When rhombohedral As3 In7 P2 Sb2 [#160] is calculated with PET-OMat-S (machine-learned potential), the incompressibility is 45 GPa.
We ran DFT (LDA) on trigonal Ag4 Co1 Cu5 [#156] and found that its electronic density of states near the Fermi level (within about 0.2 eV) is 0.719 states/eV per atom, its largest local spin magnetic moment μ_spin is 0.000 μ_B and its spin polarization around the Fermi energy is -35.84 %.
When Ag4PbBi [F-43m] is calculated with DFT-HSE06, the V/N is 22.0 Å3/atom.
We ran SG4 on monoclinic Hg1 In4 S3 [#13] and found that its electronic density of states near the Fermi level (within about 0.4 eV) is 0.294 states/eV per atom.
We ran DFT-PBEsol on monoclinic F12 Fe1 Mn3 Pb2 [#5] and found that its ΔEf is -2.18 eV/atom.
When tetragonal Ni3 Pt1 [#139] is calculated with DFT-PBEsol, the net spin moment is 0.61 μB per atom. As measured, Ni0.75Pt0.25 (alloy) has a saturation moment per atom of 0.44 μB.
We ran AM05 on orthorhombic Ag3Sn (shear strain of +1.5% between the [010] and [001] directions) and found that its electronic density of states near the Fermi level (within about 0.2 eV) is 0.285 states/eV per atom.
When hexagonal Al1 Cr2 N1 [#194] is calculated with DFT-PBEsol (remark: without LO-TO splitting), the top zone-centre optical mode is 571 1/cm.
We ran MACE-MPA-0 (machine-learned potential) on Ru3OsTe4Se4 [C2/m] (+1.5% uniaxial strain along [100]) and found that its strain energy is 1.491 meV per atom and its uniaxial stress (+ tensile, − compressive) is 1.478 GPa.
We ran HSEsol on monoclinic Ag5 In4 Ni1 [#12] ((001) in-plane biaxial strain of -1.2%) and found that its computed band gap is 0.00 eV.
When LaCuO3 [Pm-3m] is calculated with SevenNet-0 (machine-learned potential), the V/N is 11.6 Å3/atom. Experiment gives LaCuO3 (P4/mmm) a volume of 11.59 Å³/atom (diffraction).
We ran r2SCAN+D3(BJ) on FeI4 [I-42m] and found that its mass density is 4.902 g/cm^3, its avg. NN distance rNN is 2.505 angstrom, its lattice parameter a is 5.777 angstrom, its c is 11.44 angstrom and its mean first-shell distance at the I site is 2.505 angstrom.
When Li2Sn3PbTe6 [C2/m] (on the lattice of Li2Sn3GeTe6) is calculated with vdW-DF-cx, the computed band gap is 0.00 eV.
When triclinic C40H24S2 [#2] (under 3 GPa) is calculated with HSE06+D3(BJ), the computed Eg (direct) is 0.946 eV. Measurements on C40H24S2 (P-1) find an optical gap of 1.81 eV (film, UV-vis absorption onset).
When K2NiF4-type Ba2SnO4 is calculated with DFT-HSE06, the V/N is 16.4 Å3/atom. In the lab, Ba2SnO4 (I4/mmm) shows a volume of 16.17 Å³/atom (diffraction).
We ran DFT-PBEsol on hexagonal As2 Mn6 Ni1 [#189] (remark: doubtful) and found that its electronic density of states near the Fermi level (within about 0.2 eV) is 0.785 states/eV per atom, its spin polarization around the Fermi energy is -28.68 % and its largest local spin magnetic moment μ_spin is 3.056 μ_B.
When Li2ZnGeS4 [Aem2] is calculated with TPSSh, the computed band gap is 3.64 eV. When Li2ZnGeS4 (α, orthorhombic) is measured, the band gap is 4.07 eV.
When tetragonal Au2 Ba1 P2 [#139] is calculated with DFT-PBEsol, the ΔEf is -0.51 eV/atom.
When tetragonal Cu2 Si2 U1 [#129] is calculated with DFT-r2SCAN, the electronic density of states near the Fermi level (within about 0.2 eV) is 0.574 states/eV per atom, the spin polarization around the Fermi energy is 47.94 % and the largest local spin magnetic moment μ_spin is 2.190 μ_B. In experiments on Cu2 Si2 U1 (I4/mmm), the ordered moment is 2 μB (for U, neutron powder diffraction).
When orthorhombic Cr2 Ge1 Mo1 [#40] (-3% biaxial strain in (010), no Poisson relaxation) is calculated with DFT-r2SCAN, the avg. NN distance rNN is 2.347 angstrom, the minimum first-shell coordination distance d_min of Mo is 2.306 angstrom and the longest center-to-vertex distance in the Mo coordination polyhedron is 2.870 angstrom.
We ran DFT-HSE06 on orthorhombic O8 P2 Ru1 Ti1 [#38] (remark: doubtful: it includes the strain energy of another functional's geometry) and found that its ΔEf is -1.44 eV/atom.
We ran HSE06+D3(BJ) on alpha-N [#205] and found that its V/N is 22.9 Å3/atom.
We ran DFT-r2SCAN on VFe2Ni3 [P4/mmm] (+2.4% biaxial strain in the (001) plane, other dimensions held) and found that its computed band gap is 0.00 eV.
When tetragonal As4 Br2 O6 Sr1 [#139] is calculated with r2SCAN+D3(BJ), the ΔEf is -1.21 eV/atom.